MgPb2Se2Te (Imm2), +0.75% biaxial strain in the (010) plane
functional: PBEsol
cell volume per atom: 28 Å³ per atom

Ba2CoSe2O6Cl2 (Pnnm), under uniaxial strain of -1% in the [010] direction
functional: MACE-MPA-0 (machine-learned potential)
cell volume per atom: 19 Å³ per atom
measured: unstrained Ba2CoSe2O6Cl2 (Pnnm): volume = 17.72 Å³/atom (293 K, diffraction)

MgSnZnO3 (P4mm)
functional: LDA
enthalpy of formation: -1.6 eV/atom

H2PbO2 (Cm)
functional: MACE-MPA-0 (machine-learned potential)
cell volume per atom: 13 Å³ per atom

W3MoO12 (R-3), +1% biaxial strain in the (11-20) plane
functional: PBE
remark: doubtful
hole effective mass m_h* harmonically averaged over directions: 1.787 m0

cubic lanthanum dihydride
functional: PET-OMat-S (machine-learned potential)
enthalpy of formation: -0.7 eV/atom
measured: formation enthalpy = -48.3 kcal/mol (298 K)

NbMoSe3Te (P3m1), biaxially strained by +2% in the (0001) plane
functional: MS2
electronic density of states near the Fermi level (within about 0.2 eV): 0.520 states/eV per atom

PbF4 (I4/mmm), at 4 GPa
functional: HSEsol
calculated energy band gap: 3.7 eV

Ge2SbGaTe5 (P3m1), biaxially strained by +3% in the (0001) plane
functional: rev-vdW-DF2
lattice constant a: 4.321 angstrom
c lattice constant: 16.08 angstrom
D_calc: 6.223 g/cc
average nearest-neighbor distance ⟨d_NN⟩: 2.958 angstrom
shortest Te–neighbor distance in the first coordination shell: 2.830 angstrom
d_max from Te to its first coordination shell: 3.220 angstrom

intermetallic InAgCu2 (P-3m1)
functional: SCAN
cell volume per atom: 16 Å³ per atom

silver copper oxide AgCu3O2 (R-3m)
functional: SevenNet-l3i5 (machine-learned potential)
remark: doubtful: it relaxed to a cell whose proportions differ from the given one's by over 8%
min. optical phonon freq. at Γ (imag. as negative): 35.76 cm-1

molybdenum chromium indium oxide Mo4Cr2InO17 (P-3m1)
functional: PBE+U
cell volume per atom: 16 Å³ per atom